r²SCAN+rVV10 predicts that a self-trapped electron polaron in tetragonal CsNaTe in P4/nmm, no. 129 (remark: no self-trapped carrier was found) has a self-trapping energy of 0.00 eV.
PBE0 predicts that a pair made of an interstitial H atom and an Y substitutional on Al in AlN has an ε(+1/-1) − Ev of 3.78 eV.
r²SCAN gives a dilute Se solute in Ti5Ge3 in P63/mcm (remark: it replaces Ge) a solution energy referenced to the solute chemical potential at saturation of 0.36 eV and a solute relaxation volume of -0.9 Å³ per solute atom.
r²SCAN with HSE06 band edges gives Be on Si's site in chalcopyrite BeSiN2 in I-42d a zero-phonon line energy E_ZPL for capture of an electron by the defect with charge -1 of 2.57 eV, a relaxation energy E_rel (electron capture, initial charge -1) of 1.12 eV, a mean phonon energy Eph for capture of an electron by the -1 charge state of 84 meV, a lower-bound estimate of the Huang–Rhys parameter S for electron trapping in charge state -1 of 13.4, a classical activation energy for non-radiative electron capture by a centre of charge -1 of 0.46 eV and an emission peak energy for radiative electron capture in charge state -1 of 1.44 eV.
Experimentally, SrSnO3 (Pnma) has an ionisation energy of 7.923 eV (film, 11 nm, in situ UPS). HSE predicts that a (011) slab of orthorhombic SrSnO₃ in Imma, no. 74 (outermost layer O, subsurface Sn, from the bulk band edges) has an ionization potential (IP) of 8.55 eV.
r²SCAN predicts that a (010) slab of monoclinic Nd₂Ta₂O₇Cl₂ in C2/m, no. 12 (outermost layer Nd₂Ta₂O₇Cl₂, subsurface Nd₂Ta₂O₇Cl₂, from the bulk band edges) (remark: 4f levels left out) has a CBM depth below vacuum of 2.97 eV.
r²SCAN predicts that a (110) slab of monoclinic Cu₂HgSnSe₃S in Cm, no. 8 (outermost layer a half-occupied layer of Hg, subsurface Se) has an average surface formation energy of 0.37 J/m² and a mean direction-averaged surface stress (tensile positive) of 0.0 N/m.
r²SCAN+rVV10 gives a (100) slab of NbS₃-HP (outermost layer a half-occupied layer of S, subsurface S and, on the other side, outermost layer S, subsurface S, a half-occupied layer of S and Nb) an average surface formation energy of 0.39 J/m² and a mean direction-averaged surface stress (tensile positive) of 0.2 N/m.
r²SCAN with HSE06 band edges predicts that a Ho substitutional on Zn in orthorhombic Zn₂VN₃ in Cmc2₁, no. 36 (remark: further charges may be stable; 4f levels left out) has an ε(+1/0) − Ev of 2.30 eV and an Ec − ε(+1/0) of 0.04 eV.
PBE0 predicts that Sc on Zr's site next to Sc on Zr's site in monoclinic ZrO2 in P21/c has an ε(0/-2) − Ev of 1.65 eV.
r²SCAN with HSE06 band edges gives Mo vacancy in In2MoO6 in P42/mnm (in the growth that favours it most) (remark: further charges may be stable) a formation energy at the VBM for charge state -2 of 12.50 eV, a formation energy at the VBM for charge state -4 of 14.81 eV, a formation energy at the VBM for charge state -5 of 16.39 eV and a formation energy at the VBM for charge state -6 of 18.31 eV.
r²SCAN with HSE06 band edges gives an Al substitutional on Be in tetragonal BeSnP₂ in I4̄2d, no. 122 an ε(+1/0) − Ev of 1.61 eV and an Ec − ε(+1/0) of 0.03 eV.
r²SCAN+rVV10 with HSE06 band edges gives a Si antisite on the Zn site in chalcopyrite ZnSiSb₂ (Δμ at the growth limit of lowest defect ΔHf) (remark: further charges may be stable) a formation energy at the VBM for charge state +2 of 0.97 eV, a formation energy at the VBM for charge state +1 of 1.70 eV, a formation energy at the VBM for charge state 0 of 2.23 eV and a formation energy at the VBM for charge state -1 of 3.51 eV.
r²SCAN with HSE06 band edges gives a vacant Mg site in orthorhombic Mg₃WN₄ in Pmn2₁, no. 31 (2a site at x = 0, y = 0.16, z = 0, growth conditions giving the lowest defect formation energy) a formation energy for EF in the middle of the band gap of 3.73 eV.
r²SCAN+rVV10 with HSE06 band edges predicts that a vacant In site in tetragonal MgInAlTe₄ in I4̄, no. 82 (Δμ at the growth limit of lowest defect ΔHf) (remark: further charges may be stable) has a formation energy at the VBM for charge state +1 of 0.91 eV, a formation energy at the VBM for charge state 0 of 1.77 eV, a formation energy at the VBM for charge state -1 of 2.82 eV, a formation energy at the VBM for charge state -2 of 4.26 eV and a formation energy at the VBM for charge state -3 of 6.06 eV.
r²SCAN+rVV10 predicts that monoclinic CoNb₂Se₄S₂ in C2/m, no. 12 has an exfoliation energy normalised by in-plane area of 22.9 meV Å⁻², an E_exf per atom of 78 meV/atom, a Fermi-level DOS of the isolated layer of 0.12 per eV per atom, a monolayer work function of 5.62 eV and a net magnetic moment of the monolayer of 0.68 μB per formula unit.
HSE predicts that a Nd substitutional on Ba in rhombohedral BaSnF₆ in R3̄, no. 148 (remark: 4f levels left out) has an ε(+1/-1) − Ev of 6.28 eV and an Ec − ε(+1/-1) of 1.57 eV.
HSE gives Be on Ga's site next to a vacancy of Sb in zinc-blende GaSb in F-43m (remark: the host may rearrange around Be_Ga–v_Sb(-2); v_Sb(-1) can rearrange into a lower defect; v_Sb can rearrange into a lower defect) an Eb for Fermi level at the conduction band minimum (energy cost of separating the pair) of 0.08 eV.
r²SCAN predicts that a (100) slab of tetragonal KCu₄S₃ in P4/mmm, no. 123 (outermost layer a half-occupied layer of Cu₂S₂, subsurface KCu₂S) has a surface energy σ of 0.45 J/m².
r²SCAN gives tetragonal YZr₂N₃ in I4/mmm, no. 139 a nearest-neighbour Zr–N distance of 2.25 Å and a nearest-neighbour Y–N distance of 2.34 Å.
r²SCAN with HSE06 band edges gives a Fe substitutional on Hf in cubic HfS₂ in Fd3̄m, no. 227 (remark: further charges may be stable) a zero-phonon line energy E_ZPL for capture of an electron by the defect with charge +1 of 0.99 eV, a relaxation energy E_rel (electron capture, initial charge +1) of 0.33 eV, a mean phonon energy Eph for capture of an electron by the +1 charge state of 29 meV, a lower-bound estimate of the Huang–Rhys parameter S for electron trapping in charge state +1 of 11.1, a classical activation energy for non-radiative electron capture by a centre of charge +1 of 0.34 eV and an emission peak energy for radiative electron capture in charge state +1 of 0.67 eV.
r²SCAN with HSE06 band edges predicts that the O self-interstitial in trigonal Bi₂Mg₄O₉ in P3̄c1, no. 165 (Δμ from equilibrium with the host's decomposition products) has a formation energy for EF in the middle of the band gap of 2.08 eV.
RPA+ on HSE06's orbitals predicts that diffusion of interstitial Mg in rutile TiO₂ (2+ charge state) (remark: this method missed its lab check) has a migration energy along the [0 0 1] direction of 0.34 eV.
r²SCAN gives the (01-12) surface of Ba10(PO4)6S in P-3 (ending in BaO (out of Ba3O) over O, O (out of PO3), half a plane of Ba, PO2 (out of PO3), 2 Ba (out of Ba3O) and Ba) a surface energy σ of 0.60 J/m².